With DFT (PBEsol), we obtain for the (11-20) surface of Hf2CoCuGe2 (R3m) (8.2 Å film) an E_vac − E_VBM of 4.18 eV. Calculations on trigonal In2AlP2As (P3m1) (under +1.5% of biaxial strain in the (0001) plane (on the ordered crystal's own axes)) with B3LYP yield a calculated largest gap near EF of 1.787 eV and a calculated energy gap between occupied and unoccupied states of 1.787 eV. With DFT-LDA, we obtain for monoclinic SnPtS2Se2 (P2/m) (remark: without LO-TO splitting) a maximum zone-center phonon frequency (no LO-TO splitting) of 310 cm-1. Calculations on a 2D slab of rhombohedral SnZnSe2 (R3m) (2 layers) with PBEsol+D3 yield a cleavage energy Ecl of 0.61 J/m2. With HSE06@PBE, we obtain for wurtzite carborundum a calculated smallest direct gap of 5.079 eV. Experiment gives SiC (3C, F-43m) a smallest direct gap of 6.0 eV (298 K). With DFT (PBE), we obtain for a (100)-oriented surface of orthorhombic ZrTiSi2 (Pmn2_1) (7.4 Å film) (remark: doubtful: it includes the strain energy of another functional's geometry) a γ_surf of 1.84 J/m2. Calculations on tetragonal BaCaTiO4 (I4mm) with HSE06 hybrid DFT yield a calculated band gap of 3.25 eV. With HSE06@PBE, we obtain for a (11-20)-oriented surface of wurtzite gallium monophosphide (P6_3mc) (15.3 Å film) a calculated band gap of 2.08 eV. In experiments on GaP (P63mc), the band gap is 2.19 eV (nanostructure, film, 10 K, photoluminescence excitation). With DFT (PBEsol), we obtain for monoclinic CoAl5 (P2/m) (remark: without LO-TO splitting) a maximum zone-center phonon frequency (no LO-TO splitting) of 413 cm-1. With HSE06@PBE, we obtain for a (11-20)-oriented surface of CuPt-ordered Ga2PAs (R3m) (6.0 Å film) an E_vac − E_VBM of 5.58 eV. Calculations on NaCl-type chromium monocarbide with DFT (PBE) yield a density of states within about 0.4 eV of the Fermi energy of 0.825 states/eV per atom, a spin polarization P close to the Fermi level of 45.48 % and a maximum atom-resolved spin moment of 1.329 μB. With DFT (PBE), we obtain for a (11-20)-oriented surface of rhombohedral AuCrO2 (R-3m) (4.6 Å film) an avg. NN distance rNN of 1.969 Å, a slab thickness between the outermost nuclei of 2.951 Å and a minimum interatomic distance of 1.908 Å. Calculations on In5GaSe6 (Cm) with PBE+D3(BJ) yield a calculated smallest direct gap of 0.301 eV. With DFT (PBEsol), we obtain for the (11-20) surface of CoNiCu (P3m1) (4.9 Å film) an avg. NN distance rNN of 2.364 Å, a slab thickness between the outermost nuclei of 3.663 Å and a minimum interatomic distance of 2.328 Å. Calculations on a thin (11-20)-oriented layer of Ga2AlAs3 (about 8 Å thick ({110} on the underlying cubic axes), with N for the outermost As) with DFT-LDA yield an E_vac − E_VBM of 4.95 eV. Calculations on MgMoO4 (Cmcm) with DFT (PBEsol) yield a density of 3.898 g/cm3, an avg. NN distance rNN of 1.813 Å, an a-axis lattice constant of 5.732 Å, a lattice parameter b of 8.617 Å, a lattice parameter c of 6.357 Å and an average nearest-neighbor distance around Mo (CN = 4) of 1.772 Å. With PET-OMAD-S (machine-learned potential), we obtain for hexagonal Ge3Si (P6_3mc) a formation energy per atom of 0.01 eV atom⁻¹. Calculations on monoclinic In2GaAl3P6 (Cm) with HSEsol yield a calculated largest gap near EF of 2.050 eV and a calculated energy gap between occupied and unoccupied states of 2.050 eV. Calculations on rhombohedral Zr2N2ClBr (R3m) with PET-OMat-S+D3(BJ) (machine-learned potential) yield a bulk elastic modulus of 51 GPa. With SevenNet-l3i5+D3(BJ) (machine-learned potential), we obtain for a (001)-oriented surface of gamma-lithium metaaluminate (4.7 Å film) a γ_surf of 1.94 J/m2. With r2SCAN meta-GGA, we obtain for substitutional Cl on the C site (site 1 of 3) in rhombohedral Ta4C3 (R3m) (1 in 12) a density of states within about 0.4 eV of the Fermi energy of 0.353 states/eV per atom. With LAK, we obtain for a neutral Ti vacancy defect in rhombohedral WTiC2 (R-3m) (28-atom cell, from the pure elements) (remark: doubtful: it includes the strain energy of another functional's geometry) a defect formation energy of 4.32 eV. Calculations on Se substituting for N (next to 3 Al and 1 Sc) in ScAlN2 (P3m1) (1 in 18) with DFT (PBEsol) yield an a-axis lattice constant of 3.352 Å, a lattice parameter c of 5.265 Å, an average nearest-neighbor distance at the 4-coordinate dopant site of 2.476 Å and a change in cell volume per atom of 4.412 %. Calculations on trigonal In4Te2SeS (P3m1) with PBE+D4 yield a calculated energy gap between occupied and unoccupied states of 0.111 eV.